{"formula": "YRu2Cd3", "sg": "P6/mmm", "xc": "GGA-PBEsol", "density of states within about 0.2 eV of the Fermi level [states/eV per atom]": 0.998}
{"formula": "HfPo", "sg": "Fm-3m", "xc": "HSE", "density of states within about 0.2 eV of the Fermi level [states/eV per atom]": 0.900}
{"formula": "Mn2Co3", "sg": "R-3m", "xc": "GGA-PBEsol", "volume [Å³/atom]": 11.0}
{"formula": "infinite-layer SrCuO2", "sg": "P4/mmm", "experiment": "a = 3.925 Å (synthesised at high pressure and temperature); SrCuO2 (Cmcm): density = 5.32 g/cm³ (single crystal, X-ray density)", "xc": "r²SCAN", "lattice constant a [Å]": 3.916, "lattice constant c [Å]": 3.453, "density [g/cm³]": 5.745, "mean distance to the nearest neighbour [Å]": 2.121}
{"formula": "Hf2TiW3C2", "sg": "P3m1", "case": "+2.25% biaxial strain in the (0001) plane", "xc": "SCAN+rVV10", "density of states within about 0.2 eV of the Fermi level [states/eV per atom]": 0.913}
{"formula": "ScTiPbN", "sg": "P63mc", "xc": "r²SCAN", "remark": "doubtful", "energy relative to the P-3m1 order with 0% unlike pairs [meV/atom]": 14.61}
{"formula": "C17H22B10", "sg": "P-1", "case": "pressure: 1 GPa", "experiment": "C17H22B10 (P-1): a = 6.971, b = 11.76, c = 12.98 Å (single crystal, 293 K, single-crystal X-ray diffraction, on the paper's own axes)", "xc": "HSE06+D3", "lattice constant a [Å]": 6.613, "lattice constant b [Å]": 11.51, "lattice constant c [Å]": 12.28, "density [g/cm³]": 1.327, "mean distance to the nearest neighbour [Å]": 1.163, "shortest distance from B to its first shell of neighbours [Å]": 1.174}
{"formula": "Pd2Co3Ni2", "sg": "R3m", "xc": "MS0", "magnetic moment [μB/atom]": 1.10}
{"formula": "Ca3SnSe4", "sg": "P4/mmm", "xc": "TASK", "calculated smallest direct gap [eV]": 1.006}
{"formula": "Co2NiAg", "sg": "P21/m", "xc": "BEEF-vdW", "density of states within about 0.2 eV of the Fermi level [states/eV per atom]": 1.052, "spin polarisation near the Fermi level [%]": -71.34, "largest spin moment on one atom [μB]": 1.706}
{"formula": "Sc2AlGaN4", "sg": "Pm", "xc": "GGA-PBEsol", "lattice constant a [Å]": 5.940, "lattice constant b [Å]": 3.341, "lattice constant c [Å]": 9.953, "density [g/cm³]": 4.080, "mean distance to the nearest neighbour [Å]": 1.953, "β of the conventional cell [°]": 90.02}
{"formula": "CaTlInPbBr6", "sg": "R3", "xc": "HSE", "remark": "doubtful", "electron effective mass [m_e]": 0.74}